{"formula": "Sc2Te3", "sg": "Fddd", "xc": "HSEsol", "computed Eg [eV]": 0.34}
{"formula": "MgPbSnTe3", "sg": "#156", "case": "[0001] axis strained uniaxially by +3%", "xc": "PBEsol", "cell volume per atom [Å³ per atom]": 30.4}
{"formula": "MoReSe4", "case": "2D form", "xc": "r2SCAN+SOC", "work function [eV]": 4.43}
{"formula": "PbGe2SSe2", "sg": "#44", "case": "P = 4 GPa", "xc": "PBEsol", "reflectance (589 nm) [%]": 63.90, "refractive index at 589 nm": 5.653, "extinction coefficient κ (λ = 589 nm)": 4.286, "refractive index at 193 nm": 1.127, "extinction coefficient κ (λ = 193 nm)": 1.745}
{"formula": "SrCa3Ge6", "sg": "#6", "xc": "PBEsol", "cell volume per atom [Å³ per atom]": 27.8}
{"formula": "Ba5Hf4O13", "sg": "#139", "case": "[001] axis strained uniaxially by +1%", "xc": "PBEsol", "directionally averaged hole effective mass (harmonic mean) [m_e]": 1.576, "strain-induced change in total energy [meV/atom]": 0.997, "uniaxial stress (+ tensile, − compressive) [GPa]": 2.335}
{"formula": "B2 MnRh", "xc": "PBEsol+SOC", "magnetization M [μB per atom]": 2.04}
{"formula": "C7H4Cl2Se", "sg": "#11", "xc": "r2SCAN+D3(BJ)", "K0 [GPa]": 11}
{"formula": "In7GaSe4S4", "sg": "#156", "case": "P = 2 GPa", "xc": "r2SCAN+D3(BJ)", "cell volume per atom [Å³ per atom]": 25.8}
{"formula": "Mg4SiGeO8", "sg": "#216", "case": "under biaxial strain of +1.5% in the (001) plane", "xc": "TASK", "computed Eg [eV]": 5.85}
{"formula": "Nb3Ru2Mo4", "sg": "#164", "xc": "SCAN", "remark": "doubtful", "N(E) within ~0.2 eV of EF [states/eV per atom]": 0.899}
{"formula": "antipolar orthorhombic zirconia", "case": "under biaxial strain of +0.8% in the (001) plane", "xc": "PET-OMAD-S (machine-learned potential)", "cell volume per atom [Å³ per atom]": 11.2, "measured": "unstrained ZrO2 (P21/c): volume 11.70 Å³/atom (diffraction)"}